{"formula": "monoclinic SnGe2SiSe8", "sg": "No. 3", "case": "Cl on the Se site (ClSe) (next to 1 Si and 1 Sn), site fraction 1/16", "xc": "PBE0", "theoretical widest band gap in the vicinity of the Fermi level [eV]": 1.616, "theoretical energy of the lowest unoccupied state relative to the highest occupied state [eV]": 1.616, "net spin magnetic moment per cell [Bohr magnetons]": 1, "maximum atom-resolved spin moment [Bohr magnetons]": 0.220}
{"formula": "hexagonal RbLiCrO4", "sg": "No. 173", "xc": "GW (G0W0@r²SCAN)", "theoretical widest band gap in the vicinity of the Fermi level [eV]": 6.104, "theoretical energy of the lowest unoccupied state relative to the highest occupied state [eV]": 6.104}
{"formula": "orthorhombic Sr2TaNO3", "sg": "No. 63", "case": "P on the N site (PN), 25% P doping", "xc": "HSE", "theoretical widest band gap in the vicinity of the Fermi level [eV]": 1.377, "theoretical energy of the lowest unoccupied state relative to the highest occupied state [eV]": 1.377}
{"formula": "monoclinic In2GaP2As", "sg": "No. 8", "case": "neutral Ga vacancy (VGa), simulation box of 36 atoms", "xc": "AM05", "theoretical widest band gap in the vicinity of the Fermi level [eV]": 0.563, "theoretical energy of the lowest unoccupied state relative to the highest occupied state [eV]": 0.000}
{"formula": "rhombohedral WMoS3Te", "sg": "No. 160", "xc": "DD-RSH-CAM", "theoretical widest band gap in the vicinity of the Fermi level [eV]": 0.811, "theoretical energy of the lowest unoccupied state relative to the highest occupied state [eV]": 0.811}
{"formula": "tetragonal KAuSe2", "sg": "No. 127", "case": "neutral Se vacancy (VSe), simulation box of 32 atoms", "xc": "TASK", "theoretical widest band gap in the vicinity of the Fermi level [eV]": 0.543, "theoretical energy of the lowest unoccupied state relative to the highest occupied state [eV]": 0.543}
{"formula": "rhombohedral Cd2InSbO6", "sg": "No. 146", "case": "Li on the Cd site (LiCd) (3-fold site), site fraction 1/6", "xc": "M05-2X", "theoretical widest band gap in the vicinity of the Fermi level [eV]": 4.164, "theoretical energy of the lowest unoccupied state relative to the highest occupied state [eV]": 0.000, "net spin magnetic moment per cell [Bohr magnetons]": 1, "maximum atom-resolved spin moment [Bohr magnetons]": 0.248}
{"formula": "LaAgSeTe", "sg": "P21/c", "xc": "GW (G0W0@r²SCAN)", "theoretical widest band gap in the vicinity of the Fermi level [eV]": 1.268, "theoretical energy of the lowest unoccupied state relative to the highest occupied state [eV]": 1.268}
{"formula": "monoclinic LiV3O8", "sg": "No. 11", "xc": "DFT-LDA", "theoretical widest band gap in the vicinity of the Fermi level [eV]": 1.482, "theoretical energy of the lowest unoccupied state relative to the highest occupied state [eV]": 1.482}
{"formula": "orthorhombic InAl3P3As", "sg": "No. 25", "case": "neutral P-on-In antisite (PIn), simulation box of 32 atoms", "xc": "GW (G0W0@r²SCAN)", "theoretical widest band gap in the vicinity of the Fermi level [eV]": 0.721}
{"formula": "CoGa2S4", "sg": "I-4", "case": "In substituting for Co, 20% In", "xc": "GGA-PBEsol", "theoretical widest band gap in the vicinity of the Fermi level [eV]": 0.382, "theoretical energy of the lowest unoccupied state relative to the highest occupied state [eV]": 0.000}
{"formula": "trigonal InGa3Te3Se", "sg": "No. 156", "case": "Bi on the Se site (BiSe), site fraction 1/4", "xc": "HSE06+D3(BJ)", "theoretical widest band gap in the vicinity of the Fermi level [eV]": 0.674, "theoretical energy of the lowest unoccupied state relative to the highest occupied state [eV]": 0.000}
{"formula": "orthorhombic Ti5Pt5Ge2Si3", "sg": "No. 44", "case": "Hf on the Ti site (HfTi) (site 1 of 3), 20% Hf doping", "xc": "WC", "theoretical widest band gap in the vicinity of the Fermi level [eV]": 0.950, "theoretical energy of the lowest unoccupied state relative to the highest occupied state [eV]": 0.950}
{"formula": "RhBr3", "case": "sheet", "xc": "r²SCAN+D3(BJ)-ATM", "theoretical widest band gap in the vicinity of the Fermi level [eV]": 1.816, "theoretical energy of the lowest unoccupied state relative to the highest occupied state [eV]": 1.816}
{"formula": "orthorhombic Ca2Al2O5", "sg": "No. 46", "case": "Co on the Al site (CoAl) (4-fold site), site fraction 1/8", "xc": "HSE", "theoretical widest band gap in the vicinity of the Fermi level [eV]": 3.077, "theoretical energy of the lowest unoccupied state relative to the highest occupied state [eV]": 3.077, "net spin magnetic moment per cell [Bohr magnetons]": 4, "maximum atom-resolved spin moment [Bohr magnetons]": 2.953}
{"formula": "orthorhombic Cd5ZnS4Se2", "sg": "No. 25", "case": "neutral Cd vacancy (VCd) (next to 3 S and 1 Se), simulation box of 24 atoms", "xc": "HSE", "remark": "doubtful: the moment doesn't fit the electron count, so bands are partly filled on this k-mesh", "theoretical widest band gap in the vicinity of the Fermi level [eV]": 1.679, "theoretical energy of the lowest unoccupied state relative to the highest occupied state [eV]": 0.000, "net spin magnetic moment per cell [Bohr magnetons]": 1.5, "maximum atom-resolved spin moment [Bohr magnetons]": 0.364}
{"formula": "MgAu2O4", "sg": "C2/c", "xc": "HSE", "theoretical widest band gap in the vicinity of the Fermi level [eV]": 3.097, "theoretical energy of the lowest unoccupied state relative to the highest occupied state [eV]": 3.097}
{"formula": "montroydite (HgO)", "sg": "Pnma", "case": "Se substituting for O, 1 in 16", "xc": "HSE06+D3(BJ)", "theoretical widest band gap in the vicinity of the Fermi level [eV]": 2.010, "theoretical energy of the lowest unoccupied state relative to the highest occupied state [eV]": 2.010, "experiment": "undoped HgO (Pnma): band gap = 2.2 eV"}
{"formula": "chalcopyrite AgInTe2", "case": "Sb on the Te site (SbTe), site fraction 1/16", "xc": "r²SCAN+rVV10", "remark": "doubtful: the moment doesn't fit the electron count, so bands are partly filled on this k-mesh", "theoretical widest band gap in the vicinity of the Fermi level [eV]": 0.309, "theoretical energy of the lowest unoccupied state relative to the highest occupied state [eV]": 0.000, "experiment": "undoped AgInTe2 (chalcopyrite, I-42d): band gap = 0.96 eV"}
{"formula": "monoclinic PbCd3Se2Te2", "sg": "No. 8", "case": "P on the Se site (PSe) (4-fold site), site fraction 1/8", "xc": "HSE", "remark": "doubtful: a missing or small moment may come from starting with too little spin, or none", "theoretical widest band gap in the vicinity of the Fermi level [eV]": 0.742, "theoretical energy of the lowest unoccupied state relative to the highest occupied state [eV]": 0.000, "net spin magnetic moment per cell [Bohr magnetons]": 0.000, "maximum atom-resolved spin moment [Bohr magnetons]": 0.000}
{"formula": "wadsleyite (Mg2SiO4)", "case": "Ni on the Mg site (NiMg) (site 2 of 3), site fraction 1/16", "xc": "AK13", "theoretical widest band gap in the vicinity of the Fermi level [eV]": 2.890, "theoretical energy of the lowest unoccupied state relative to the highest occupied state [eV]": 2.890, "experiment": "undoped Mg2SiO4 (Pnma): optical gap = 8.4 eV (optical absorption and reflectivity)"}
{"formula": "CuBC4N4", "sg": "P-43m", "case": "Mo substituting for Cu, 1 in 4", "xc": "DFT-LDA", "remark": "doubtful", "theoretical widest band gap in the vicinity of the Fermi level [eV]": 1.295}
{"formula": "trigonal Pb2SnSe2Te", "sg": "No. 156", "case": "Bi on the Sn site (BiSn), site fraction 1/4", "xc": "HSE", "theoretical widest band gap in the vicinity of the Fermi level [eV]": 0.333, "theoretical energy of the lowest unoccupied state relative to the highest occupied state [eV]": 0.000}
{"formula": "trigonal KInBr3", "sg": "No. 147", "case": "Tl on the In site (TlIn) (site 2 of 2), site fraction 1/8", "xc": "r²SCAN", "theoretical widest band gap in the vicinity of the Fermi level [eV]": 2.299, "theoretical energy of the lowest unoccupied state relative to the highest occupied state [eV]": 2.299}